DFT results

Q: What does DFT (PBE) give for a (11-20)-oriented InBNP surface (P3m1) (film thickness 10.1 Å)?
A: The EA is 4.29 eV.

Q: What does DFT (PBE) give for Cd4SSe2Te (Pm)?
A: The unit-cell parameter a is 7.182 Å, the b-axis length is 4.400 Å and the c-axis length is 7.616 Å.

Task: estimate the DFT (PBEsol) result for substitutional Mg on the Li site (Mg_Li) in tetragonal γ-LiAlO2 (12.5% Mg doping).
Answer: unit-cell parameter a 5.226 Å, c-axis length 6.312 Å, average bond length at the dopant site (4 nearest neighbors) 2.010 Å and ΔV/V (per-atom volumes) 3.039 %

Q: What does EAM (force field) give for Fe2PtPd intermetallic (Cmmm)?
A: The Voigt–Reuss–Hill shear modulus is 58.08 GPa, the VRH-averaged elastic modulus E is 158.4 GPa and the Voigt-Reuss-Hill Poisson ratio ν_VRH is 0.364.

Q: What does WC give for a (100)-oriented anti-rutile Ti2N surface (film thickness 5.0 Å)?
A: The electron work function is 2.59 eV.

Q: What does WC give for a neutral Si vacancy (V_Si) (next to 4 Si and 4 Zr) in zirconium silicide ZrSi2 (Cmcm) (cell size N_atoms = 30)?
A: The density of electronic states g(E) within roughly 0.4 eV on either side of the Fermi level is 0.260 states/eV per atom.

Task: estimate the MACE-MPA-0 (machine-learned potential) result for the palladium nickel iridium silicide Pd2NiIr5Si8 (Cm).
Answer: formation enthalpy -0.66 eV atom⁻¹

Q: What does r2SCAN meta-GGA give for the hafnium niobium nitride HfNbN2 (C2/m)?
A: The density of electronic states g(E) within roughly 0.2 eV on either side of the Fermi level is 0.326 states/eV per atom.

Task: estimate the PBEsol+U result for a (110)-oriented chalcopyrite CuGaSe2 surface (I-42d) (film thickness 8.0 Å) (remark: doubtful: it includes the strain energy of another functional's geometry).
Answer: γ_surf 0.43 J/m²

Task: estimate the r2SCAN meta-GGA result for L12 Fe3Pd.
Answer: theoretical electronic band gap 0.00 eV

Task: estimate the mBJ result for substitutional Se on the S site (Se_S) in galena (PbS) (substituted fraction x = 1/16).
Answer: theoretical largest gap near EF 1.148 eV and theoretical energy gap between occupied and unoccupied states 1.148 eV
Measurements on undoped PbS (cubic, Fm-3m) find a band gap of 0.41 eV (298 K).

Q: What does Stillinger-Weber (force field) give for a sheet of Mo2WSeS5 (remark: doubtful: the cell and its end members may not have kept one structure)?
A: The E_mix (reference: Mo3SeS5 and W3SeS5 sheets of the same type) is 0.078 meV atom⁻¹.

Task: estimate the DFT (PBEsol) result for a film, in (11-20) orientation, of niobium nitride NbN (thickness ≈ 9 Å, Hf substituted for the outermost Nb).
Answer: density of electronic states g(E) within roughly 0.2 eV on either side of the Fermi level 0.535 states/eV per atom

Task: estimate the DFT-LDA result for ordered Cd0.2Hg0.4Zn0.4Te (Cm) (remark: doubtful: the gap is so narrow that the bands may be inverted).
Answer: electron band mass 0.02 m_0

Task: estimate the revPBE+D3(BJ) result for a (010)-oriented ordered Mg0.5Zn0.5O surface (Pmc21) (film thickness 17.0 Å).
Answer: theoretical minimum direct band gap 2.195 eV
Measurements on Mg0.5Zn0.5O (alloy, P63mc) find a band gap of 4.5 eV (film).

Task: estimate the DFT (PBE) result for InBi intermetallic (P4/nmm).
Answer: theoretical electronic band gap 0.00 eV